First-principles data

r2SCAN run on Ta2Rh2Pt [C2/m] finished: atomic volume = 15.6 A^3/atom
r2SCAN run on SrNi₃Ir₂ [Cmcm, #63] finished: atomic volume = 16.8 A^3/atom
r²SCAN+rVV10 run on In₂S₃ [I4₁md, #109] finished: atomic volume = 29.8 A^3/atom [measured: In2S3 (R-3c): volume = 21.83 Å³/atom (diffraction)]
r²SCAN+U run on Ba₃NiRuIrO₉ [P-3m1, #164] finished: atomic volume = 13.6 A^3/atom
r2SCAN run on Zn₂Al [I4/mmm, #139] finished: atomic volume = 15.0 A^3/atom
r²SCAN+rVV10 run on C₁₁H₁₀O₂ [P-1, #2] finished: atomic volume = 9.0 A^3/atom [measured: volume = 9.62 Å³/atom (293 K, diffraction)]
r2SCAN run on YGeS [I4/mmm, #139] finished: atomic volume = 21.0 A^3/atom
r2SCAN run on Sr2Mg16Al [R3m] finished: atomic volume = 25.3 A^3/atom
r²SCAN+rVV10 run on C₂₆H₁₈N₆PtS₄ [P-1, #2] finished: atomic volume = 11.4 A^3/atom
r2SCAN run on La₂CuInSe₅ [Cmc2₁, #36] finished: atomic volume = 24.4 A^3/atom [measured: La2CuInSe5 (Pnma): volume = 24.26 Å³/atom (295 K, diffraction)]
r2SCAN run on ZrTiZnGa [I-4m2] finished: atomic volume = 17.0 A^3/atom
r²SCAN+rVV10 run on Cs₄HBr₂F [P2/m, #10] finished: atomic volume = 36.5 A^3/atom
r2SCAN run on Y₃Pd₄In₇ [C2/m, #12] finished: atomic volume = 21.8 A^3/atom
r2SCAN run on NbCuZnIn [Pmmm, #47] finished: atomic volume = 16.1 A^3/atom
r²SCAN+U run on Mn₇Si₃O₁₄ [P2₁, #4] finished: atomic volume = 11.5 A^3/atom
r2SCAN run on Y5Rh2Sn [I4/mcm] finished: atomic volume = 25.4 A^3/atom
r2SCAN run on MgZnGa4 [P-1] finished: atomic volume = 18.2 A^3/atom
r²SCAN+U run on Fe₃(PO₄)₂·4H₂O [P2₁/c, #14] finished: atomic volume = 9.0 A^3/atom [measured: volume = 8.92 Å³/atom (4 K, diffraction)]
r2SCAN run on Mg₄Pd₃Ga [P4/mmm, #123] finished: atomic volume = 16.3 A^3/atom
r2SCAN run on HfZrNi6 [P63/mmc] finished: atomic volume = 12.7 A^3/atom
r2SCAN run on Ti₄GaGe₇ [I-4m2, #119] finished: atomic volume = 15.9 A^3/atom
r²SCAN+rVV10 run on MgTi₃S₆ [P-3m1, #164] finished: atomic volume = 18.5 A^3/atom
r²SCAN+rVV10 run on C10H5F3N4S [P-1] finished: atomic volume = 10.7 A^3/atom [measured: volume = 11.54 Å³/atom (293 K, diffraction)]
r2SCAN run on La2MnPt3Sb4 [P-4m2] finished: atomic volume = 23.2 A^3/atom